First-principles data

Task: estimate the HSE06+D3(BJ) result for alpha-N (space group Pa-3, cubic) (ε_[110] = -3.6%, uniaxial).
Answer: computed electronic band gap 9.33 eV
Experimentally, N2 (Pa-3) has an optical gap of 8.5 eV (film, 6 K, VUV absorption).

Q: What does rVV10 give for Ta2ReS6 (space group Cm)?
A: The cell volume per atom is 19.1 Å3/atom.

Q: What does EV93 give for NbZrO4 (space group I-4m2, tetragonal)?
A: The DOS within ~0.2 eV of E_F is 0.810 states/eV per atom.

Task: estimate the DFT (LDA) result for ordered AlP0.8As0.2 (space group R-3m, rhombohedral).
Answer: DOS within ~0.2 eV of E_F 0.317 states/eV per atom

Q: What does BLYP give for CoMn4Hf5 (space group P4/mmm, tetragonal) (at the lattice parameters of Hf5Ru4Co)?
A: The magnetic moment per atom is 0.17 μB per atom.

Q: What does DFT (r2SCAN) give for Pd6Mg2B (space group Fm-3m, cubic) (ε_[110] = +3%, uniaxial)?
A: The DOS within ~0.2 eV of E_F is 0.287 states/eV per atom, the E(ε) − E(0) is 5.678 meV atom⁻¹ and the applied uniaxial stress (σ > 0 for tension) is 3.981 GPa.

Task: estimate the PBEsol+D3(BJ) result for stannite CdCu2GeSe4 (-1.5% biaxial strain parallel to (100)).
Answer: E(ε) − E(0) 1.492 meV atom⁻¹ and mean biaxial stress (tension positive) -0.824 GPa

Q: What does DFT (r2SCAN) give for ZnRu9Fe2 (space group P4/mmm, tetragonal) (remark: doubtful)?
A: The formation energy from the elements is 0.20 eV per atom.

Q: What does hybrid DFT (HSE06) give for Y2Rh6Al3B (space group P-6m2)?
A: The formation energy from the elements is -1.01 eV per atom.

Task: estimate the mTASK result for Sr2TaNbN2O4 (space group P4cc) (at 5 GPa).
Answer: computed electronic band gap 2.17 eV

Task: estimate the DFT (PBEsol) result for LiSb3O4Br2 (space group Amm2, orthorhombic) (+1% biaxial strain parallel to (100)).
Answer: harmonic average of the effective mass of holes over crystal directions 0.850 m_e, E(ε) − E(0) 1.339 meV atom⁻¹ and mean biaxial stress (tension positive) 1.216 GPa

Task: estimate the DFT (r2SCAN) result for VSn2PtS8 (space group P-3m1) (spins ferromagnetic).
Answer: maximum site-projected spin moment 1.345 μB

Q: What does MACE-MPA-0 (machine-learned potential) give for Ti3AgNiRh (space group Amm2, orthorhombic)?
A: The minimum optical phonon frequency ω_min at the Γ point (imaginary modes negative) is -71.86 1/cm.

Q: What does DFT (LDA) give for ZrAgIn (space group P-62m)?
A: The cell volume per atom is 19.4 Å3/atom.

Q: What does TM give for AgTe2O5 (space group C2/c, monoclinic)?
A: The DOS within ~0.4 eV of E_F is 0.247 states/eV per atom.

Q: What does hybrid DFT (HSE06) give for Zn5Hg3S6Te2 (space group P3m1, trigonal)?
A: The computed minimum vertical band gap is 0.614 eV and the harmonic average of the effective mass of holes over crystal directions is 0.313 m_e.